Calculated properties

With r²SCAN+D3(BJ), we obtain for TaW3Se8 (No. 187) (-2% axial strain in the [11-20] direction) a volume of 20.7 Å³/atom.

Calculations on Ag2ZnSiS4 (Pc) with SCAN (remark: doubtful: it includes the strain energy of another functional's geometry) yield a formation energy of -0.61 eV/atom.

With DFT (PBEsol), we obtain for Sr2MgCl6 (C2/m) a formation energy of -2.27 eV/atom.

Calculations on FeCoPtNi (No. 47) (-1% (001) biaxial strain) with DFT (r2SCAN) (remark: doubtful) yield a mean Fermi velocity of 4.836 10⁵ m/s.

With mBEEF, we obtain for NbAl2 (P6422) (on the lattice of WAl2) a density of states within about 0.2 eV of the Fermi level of 0.808 states/eV per atom.

Calculations on USiS (No. 129) (+2.4% (001) biaxial strain) with PBEsol+SOC yield a density of states within about 0.2 eV of the Fermi level of 1.699 states/eV per atom, a largest spin moment on one atom of 1.265 μB and a largest orbital moment on one atom, in size of 1.661 μB.

With DFT (PBEsol), we obtain for MoRu6Co (No. 35) (+1.6% axial strain in the [010] direction) a density of states within about 0.2 eV of the Fermi level of 0.987 states/eV per atom, an energy relative to the unstrained cell of 5.387 meV/atom and a uniaxial stress, positive in tension of 8.204 GPa.

Calculations on Ir4Au5Ni (No. 123) with DFT-LDA (remark: doubtful: it includes the strain energy of another functional's geometry) yield a formation energy of 0.49 eV/atom.

Calculations on Nb6Cu7 (R-3m) with PET-OMat-S (machine-learned potential) yield an elastic constant C44 of 63.04 GPa, a Poisson's ratio (Hill average) of 0.330, a longitudinal speed of sound in a polycrystal of 5.248 km/s, a transverse speed of sound in a polycrystal of 2.641 km/s and an elastic Debye temperature of 359.3 K.

Calculations on LuCr2AlO6 (R3) with r²SCAN+rVV10 yield a largest spin moment on one atom of 2.583 μB.

Calculations on FePtZnCu (No. 119) with MACE-MPA-0 (machine-learned potential) (remark: without LO-TO splitting) yield a highest zone-center phonon frequency of 217 cm-1.

Calculations on Pd2Al (I4/mcm) with hybrid DFT (HSE06) yield a formation energy of -0.87 eV/atom.

Calculations on B-ditantalum pentoxide (+2.25% axial strain in the [100] direction) with DFT-LDA yield a calculated smallest direct gap of 3.092 eV. As measured, unstrained Ta2O5 (Amm2) has a band gap of 4.0 eV (powder, diffuse reflectance).

Calculations on Sc5Ge3 (No. 193) (+1.5% (0001) biaxial strain) with DFT-LDA (remark: doubtful: the average over energy may be far from the value at the Fermi level itself, and can even change the other way) yield a density of states within about 0.4 eV of the Fermi level of 0.757 states/eV per atom.

Calculations on CeV2 (No. 191) with hybrid DFT (HSE06) yield a formation energy of 0.58 eV/atom.

With PET-OMAD-S (machine-learned potential), we obtain for SrZn4Sn (No. 216) (remark: without LO-TO splitting) a highest zone-center phonon frequency of 166 cm-1.

Calculations on Sb3Se4 (P63/m) with DFT (PBEsol) yield a formation energy of -0.09 eV/atom.

With HISS, we obtain for Sb2InSn (No. 123) (-1% (001) biaxial strain) (remark: doubtful: the k-mesh, or the interpolation on it, may be too coarse) a density of states within about 0.2 eV of the Fermi level of 0.433 states/eV per atom and a mean Fermi velocity of 9.419 10⁵ m/s.

Calculations on Sn6Ge7Pb3 (No. 6) with DFT (PBEsol) yield a density of states within about 0.4 eV of the Fermi level of 0.224 states/eV per atom.

Calculations on In4AlP4As (No. 119) with DFT (PBEsol) yield a mean electron effective mass of 0.07 m_e.

Calculations on epsilon-iron monosilicide (No. 198) (-1.5% axial strain in the [110] direction) with PBEsol+DMFT yield a largest lasting moment of a d shell in the paramagnet of 0.274 μB and a largest instantaneous moment of a d shell of 1.606 μB.

With hybrid DFT (HSE06), we obtain for Cs6RbKAg4P4 (No. 8) (remark: doubtful: it includes the strain energy of another functional's geometry) a formation energy of -0.32 eV/atom.

With PET-OMat-S (machine-learned potential), we obtain for Ti2Co (No. 140) a formation energy of -0.27 eV/atom.

Calculations on ordered Ga0.25Sc0.75N (No. 12) with DFT (r2SCAN) yield a hole mass (harmonic mean over directions) of 0.486 m_e.